post-perovskite Al<sub>2</sub>O<sub>3</sub> by rigid-ion Morse (force field) -> volume 8.1 Å³/atom [lab value: Al2O3 (R-3c): volume = 8.47 Å³/atom (diffraction)]
NpCo<sub>2</sub> intermetallic (No. 166) by r²SCAN (remark: doubtful: the cells may be in different spin or electronic states, so their differences needn't come from the stated change) -> volume 14.5 Å³/atom [lab value: NpCo2 (Fd-3m): volume = 14.56 Å³/atom (diffraction)]
CaAgSe<sub>2</sub> (calcium silver selenide) (No. 123) by r²SCAN -> volume 23.6 Å³/atom
Cs4Tl4Te4SeS (P-1) by r²SCAN -> volume 43.3 Å³/atom
orthorhombic BaSiO<sub>3</sub>, biaxial ε<sub>∥</sub> = -1.2%, (100) plane by GGA-PBEsol -> volume 15.5 Å³/atom
MgHfPtZn intermetallic (No. 131), biaxial ε<sub>∥</sub> = +1.2%, (001) plane by r²SCAN+rVV10 -> volume 16.9 Å³/atom
HfGeSi<sub>2</sub>O<sub>8</sub> (No. 143) by PET-OMAD-S (machine-learned potential) -> volume 18.8 Å³/atom
CaAgTeF (P4/nmm), -1% uniaxial strain along [001] by HSE -> volume 20.9 Å³/atom
Rb2K2AgAuAs2 (Pm) by PET-MAD-S 1.6 (machine-learned potential) -> volume 31.3 Å³/atom
Pt5GaAs (P4/mmm) by GGA-PBEsol -> volume 15.5 Å³/atom
Sr2HfNbO6 (P4/mmm) by r²SCAN -> volume 13.5 Å³/atom
SrCuTeO6 (P-31c), +2.4% biaxial strain in the (0001) plane by r²SCAN -> volume 13.9 Å³/atom
TlSe-type GaInTe<sub>2</sub> (No. 140) by SOGGA -> volume 27.5 Å³/atom
Sb2O3 (P63mc) by r²SCAN -> volume 13.8 Å³/atom [lab value: Sb2O3 (Fd-3m): volume = 17.10 Å³/atom (diffraction)]
Cr<sub>2</sub>La<sub>2</sub>CSi<sub>2</sub> (No. 139) by r²SCAN -> volume 18.8 Å³/atom
W<sub>2</sub>Ir<sub>3</sub>Co<sub>3</sub> intermetallic (No. 187), biaxial ε<sub>∥</sub> = +0.75%, (11-20) plane by PET-OMat-S (machine-learned potential) -> volume 13.5 Å³/atom
Fe4IrNiSi2 (P-4m2) by LDA -> volume 11.0 Å³/atom
TiPt2S3Se3 (P3m1), -1.6% biaxial strain in the (0001) plane by HSE06+D3 -> volume 20.5 Å³/atom
palmierite-type V<sub>2</sub>Ba<sub>3</sub>O<sub>8</sub>, uniaxial [1-100] strain of -0.5% by GGA-PBEsol -> volume 15.4 Å³/atom [lab value: unstrained V2Ba3O8 (R-3m): volume = 15.79 Å³/atom (diffraction)]
Nb6CuAsP (P-6), +1.2% biaxial strain in the (0001) plane by r²SCAN -> volume 16.7 Å³/atom
MnFePtNi intermetallic (No. 99) by r²SCAN (remark: not the ground state) -> volume 13.4 Å³/atom
AlB2-type YB<sub>2</sub> by PET-OMat-S (machine-learned potential) -> volume 12.1 Å³/atom [lab value: volume = 11.98 Å³/atom (diffraction)]
ZrPt<sub>2</sub>Si<sub>3</sub> (zirconium platinum silicide) (No. 139) by r²SCAN -> volume 16.4 Å³/atom
SnCd<sub>2</sub>SiAs<sub>4</sub> (No. 5) by r²SCAN -> volume 26.1 Å³/atom